Formula, Symmetry, Case, experimental value, Method, Remark, Result
TaMoS2Se2, -, sheet, -, PBE, -, ΔHf -0.85 eV/atom
In3Pd2, P-3m1, -, "formation enthalpy = -276.2 kJ/mol, or -0.5726 eV/atom (powder, 320 K, liquid-tin solution calorimetry)", PBE, -, ΔHf -0.46 eV/atom
VYO3, Imma, -, "VYO3 (low-temperature perovskite phase (below 75 K), Pnma): ordered moment = 1.72 μB (single crystal, for V, neutron diffraction magnetic refinement)", PBE, -, density of states N(E) averaged over approximately EF ± 0.2 eV 0.531 states/eV per atom; spin polarisation in the vicinity of the Fermi level 99.96 %; maximum spin magnetic moment on a single atom 1.768 μ_B
BiSbSeTe2, -, sheet, -, PBE+D3(BJ), -, ionization potential 5.08 eV
CoMnEuAs2, I-4m2, -, -, PBEsol, -, length of lattice vector a 3.930 Å; c 10.53 Å; density 8.492 g/cc; nearest-neighbor distance averaged over all atoms 2.462 Å; shortest center-to-vertex distance in the Eu coordination polyhedron 3.132 Å; maximum first-shell Eu–neighbour separation r_max 3.284 Å
SnHfSrBaO6, I-4, -, -, SevenNet-l3i5 (machine-learned potential), without LO-TO splitting, highest phonon wavenumber at q = 0 (without LO–TO splitting) 766 1/cm
Li2CdZnF6, R3, -1% biaxial strain in the (11-20) plane, -, vdW-DF2, -, strain-induced change in total energy 0.604 meV per atom; mean biaxial stress (tension positive) -0.879 GPa
Y2ScAlN4, P2/m, -, -, PBEsol, -, "isotropic shear modulus μ (Hill approximation) 117.6 GPa; E_Hill 292.2 GPa; Poisson's ratio (Hill) 0.242; polycrystalline P-wave velocity 8.111 km/s; speed of sound (shear waves, polycrystal) 4.731 km/s"
VZrCN, R3m, -, -, SevenNet-0 (machine-learned potential), -, isotropic shear modulus μ (Hill approximation) 60.57 GPa; E_Hill 167.6 GPa; single-crystal elastic constant C11 324.3 GPa; single-crystal elastic constant C12 212.1 GPa; single-crystal elastic constant C13 180.8 GPa; single-crystal elastic constant C33 354.4 GPa
ZrPN3, Amm2, -, -, PET-MAD-S 1.6 (machine-learned potential), -, lowest zone-center optical phonon frequency (negative if imaginary) 47.08 1/cm
SrTeO3, P21/m, -, -, r2SCAN, doubtful: it includes the strain energy of another functional's geometry, ΔHf -2.13 eV/atom
Zn3STe2, C222, biaxially strained by -2.4% in the (001) plane, -, PBE, -, orientationally averaged effective hole mass (harmonic average) 0.231 m₀; strain-induced change in total energy 6.651 meV per atom; mean biaxial stress (tension positive) -1.685 GPa
Al8Mo3, C2/m, -1% [010] uniaxial strain, -, PBEsol, -, average volume per atom 14.8 Å³ per atom
ordered CuIn0.5Al0.5O2, P-3m1, pressure: 4.5 GPa, -, SevenNet-l3i5+D3(BJ) (machine-learned potential), -, average volume per atom 11.5 Å³ per atom
W3V, Cmmm, -, -, PBE, -, average volume per atom 15.5 Å³ per atom
CdPbSeTe, R3m, -, -, PBE, doubtful: it includes the strain energy of another functional's geometry, ΔHf -0.40 eV/atom
CdZn3S4, P3m1, -, -, SevenNet-0 (machine-learned potential), -, ΔHf -0.75 eV/atom
La2Se2HI, Pmm2, biaxially strained by +2% in the (100) plane, -, HSE06@PBE, -, computed minimum direct energy gap 1.335 eV
InYBa2Se5, Cmc21, "(001)-plane biaxial strain: +1%, cell clamped out of plane", -, PBEsol, -, conduction-band effective mass 0.20 m₀
Hg4SSe2Te, P3m1, -, -, PBE0, -, computed electronic band gap 0.68 eV
Ta2HfC2Si, P-3m1, -, -, MACE-MPA-0 (machine-learned potential), -, average volume per atom 13.6 Å³ per atom
SnPbSTe, Pmmn, -, -, PET-OMAD-S (machine-learned potential), -, ΔHf -0.40 eV/atom
Cu7InO4, C2/m, -, -, PBE, -, conduction-band effective mass 0.23 m₀
Al2SiO5, Pnnm, "+4.5% [001] uniaxial strain, lateral dimensions fixed", -, PBEsol, -, conduction-band effective mass 0.42 m₀
Ga3P2Bi, I-4m2, -, -, r2SCAN, -, average volume per atom 23.8 Å³ per atom
ordered Cd0.25Hg0.25Zn0.5S, Cm, biaxially strained by -1.2% in the (010) plane, -, Stillinger-Weber (force field), -, average volume per atom 21.9 Å³ per atom
ZnPb2Pd, Pmm2, -, -, revPBE, -, density of states N(E) averaged over approximately EF ± 0.2 eV 0.410 states/eV per atom
SnTi2Sr3O9, P4/mmm, +2.4% [100] uniaxial strain, -, PBEsol, doubtful, orientationally averaged effective hole mass (harmonic average) 1.181 m₀
Co2Mn, P-3m1, -, -, LDA, -, average volume per atom 9.8 Å³ per atom
MnScGe2Si, Cmmm, -, -, PBE, -, "computed Eg sampled on the k-grid (possibly larger than the full-zone gap, set to 0 when less than 0.1 eV) 0.00 eV"
TiSiO4, Imm2, -, -, PBEsol, -, average volume per atom 21.2 Å³ per atom
ordered Sc0.5In0.5N, R-3m, biaxially strained by -0.75% in the (0001) plane, -, WC, -, strain-induced change in total energy 1.905 meV per atom; mean biaxial stress (tension positive) -3.389 GPa